- MoCuAl4 intermetallic (space group #139): EAM (force field) lowest Γ-point phonon frequency excluding acoustic modes (imaginary reported as negative) -110.7 1/cm
- rhombohedral perovskite LaAlO3, uniaxial strain ε = +2% along [11-20]: r2SCAN lowest Γ-point phonon frequency excluding acoustic modes (imaginary reported as negative) 52.88 1/cm, κ_l,avg (300 K) 10.40 W m⁻¹ K⁻¹, in-plane (⊥ c) lattice thermal conductivity at 300 K 10.27 W m⁻¹ K⁻¹, lattice thermal conductivity κ_L along c at 300 K 10.66 W m⁻¹ K⁻¹, directionally averaged lattice thermal conductivity at 300 K without isotope scattering 10.40 W m⁻¹ K⁻¹ [experimental value: unstrained LaAlO3 (R-3c): thermal conductivity = 11.5 W/(m K) (295 K, dc heated bar), thermal conductivity = 0.32 W/(cm K), or 32 W/(m K) (single crystal, substrate at superconducting YBCO bolometer operating temperature)]
- HfTi2S2Se4 (space group #156): r²SCAN+rVV10 lowest Γ-point phonon frequency excluding acoustic modes (imaginary reported as negative) 21.43 1/cm
- HZnOF (space group #62), [100]–[010] shear strain: +4.5%: PBEsol lowest Γ-point phonon frequency excluding acoustic modes (imaginary reported as negative) 61.50 1/cm
- hafnium zirconium gallium nitride (HfZr5Ga3N3) (space group #8): PET-OMat-S (machine-learned potential) lowest Γ-point phonon frequency excluding acoustic modes (imaginary reported as negative) 58.24 1/cm
- Ti6O (space group P-31m): PBEsol lowest Γ-point phonon frequency excluding acoustic modes (imaginary reported as negative) 145.6 1/cm
- Sc2HfPt3 intermetallic (space group #71): SevenNet-l3i5 (machine-learned potential) lowest Γ-point phonon frequency excluding acoustic modes (imaginary reported as negative) 45.05 1/cm
- 2H-WSe2 (space group #194), P = 1 GPa: rev-vdW-DF2 lowest Γ-point phonon frequency excluding acoustic modes (imaginary reported as negative) 25.55 1/cm, κ_l,avg (300 K) 35.81 W m⁻¹ K⁻¹, in-plane (⊥ c) lattice thermal conductivity at 300 K 51.67 W m⁻¹ K⁻¹, lattice thermal conductivity κ_L along c at 300 K 4.101 W m⁻¹ K⁻¹, directionally averaged lattice thermal conductivity at 300 K without isotope scattering 38.56 W m⁻¹ K⁻¹ [experimental value: WSe2 (P63/mmc) at ambient pressure: thermal conductivity = 40 W/(m K) (in the basal plane, 295 K, time-domain thermoreflectance), thermal conductivity = 2.45 W/(m K) (along c, 295 K, time-domain thermoreflectance)]
- zirconium iridium germanide (ZrIrGe) (space group #189): MACE-MPA-0 (machine-learned potential) lowest Γ-point phonon frequency excluding acoustic modes (imaginary reported as negative) 42.88 1/cm
- Ni7Ag intermetallic (space group #225): MACE-MPA-0 (machine-learned potential) lowest Γ-point phonon frequency excluding acoustic modes (imaginary reported as negative) 97.84 1/cm
- ordered AlP0.5Sb0.5 (space group #160), P = 3 GPa: r2SCAN lowest Γ-point phonon frequency excluding acoustic modes (imaginary reported as negative) 43.31 1/cm, κ_l,avg (300 K) 25.29 W m⁻¹ K⁻¹, in-plane (⊥ c) lattice thermal conductivity at 300 K 30.82 W m⁻¹ K⁻¹, directionally averaged lattice thermal conductivity at 300 K without isotope scattering 25.54 W m⁻¹ K⁻¹
- ordered Sr0.5Ca0.5Br (space group #166): PET-OMat-S (machine-learned potential) lowest Γ-point phonon frequency excluding acoustic modes (imaginary reported as negative) 31.09 1/cm
- SrHgSn intermetallic (space group #186), uniaxial strain ε = +1% along [0001]: HSE06 lowest Γ-point phonon frequency excluding acoustic modes (imaginary reported as negative) 45.62 1/cm
- NiAl4Si (space group P4/mmm): PET-OMat-S (machine-learned potential) lowest Γ-point phonon frequency excluding acoustic modes (imaginary reported as negative) 161.5 1/cm
- MgSiO3 post-perovskite, uniaxial strain ε = +1% along [010]: PBEsol lowest Γ-point phonon frequency excluding acoustic modes (imaginary reported as negative) 200.6 1/cm, κ_l,avg (300 K) 15.56 W m⁻¹ K⁻¹, directionally averaged lattice thermal conductivity at 300 K without isotope scattering 15.80 W m⁻¹ K⁻¹ [experimental value: unstrained MgSiO3 (enstatite, Pbca): thermal conductivity = 4.5 W/(m K) (298 K, average of literature measurements, mostly 20-35 C)]
- CaLa2Zn intermetallic (space group #123): PET-OMat-S (machine-learned potential) lowest Γ-point phonon frequency excluding acoustic modes (imaginary reported as negative) 71.81 1/cm